DFT results

## NaPb3 (Pm-3m), (111) surface, 11.2 Å film
r2SCAN meta-GGA results
surface energy: 0.33 J/m²

## Sb6SeTe8 (P1), neutral antimony vacancy defect (site 1 of 6), 30-atom host supercell
PBE+D3(BJ) results
remark: doubtful
net spin moment of the cell: 0.000 μB
largest spin moment on one atom: 0.000 μB

## Al2NP (P3m1), (11-20) facet, 3.5 Å slab
DFT (PBE) results
remark: doubtful
electron affinity: 3.16 eV

## CoPt (P2/m), (001) facet, 19.4 Å slab
DFT (PBEsol) results
work function: 5.42 eV

## InGa2N3 (Cm), (010) facet, 5.0 Å slab
MACE-MPA-0+D3(BJ) (machine-learned potential) results
surface energy: 1.79 J/m²

## CoNiGeSi (Pmc21), (010) surface, 11.8 Å film
DFT (PBE) results
density of states within about 0.2 eV of the Fermi level: 0.382 states/eV per atom

## ZrSnS2Se2 (P2/m), sheet, 2 layers
PBE+D3(BJ) results
work function: 6.10 eV

## D023-ZrGa3, (100) facet, 6.0 Å slab
DFT (PBE) results
surface energy: 1.23 J/m²

## Ti4BNS2 (P-3m1), nitrogen-site carbon, 1 out of 4
MACE-MPA-0 (machine-learned potential) results
substitution energy: 1.34 eV

## CaAuAs (P63/mmc)
r2SCAN meta-GGA results
lattice constant a: 4.412 Å
lattice constant c: 7.985 Å
observed: a = 4.378, c = 7.939 Å (hexagonal, powder XRD)

## TiIrSi2 (P21/m), (001) facet, 6.0 Å slab
DFT (PBEsol) results
surface energy: 2.20 J/m²

## Al4SnO8 (C2/m)
r2SCAN+D3(BJ) results
theoretical widest gap near the Fermi level: 4.438 eV
theoretical gap between filled and empty levels: 4.438 eV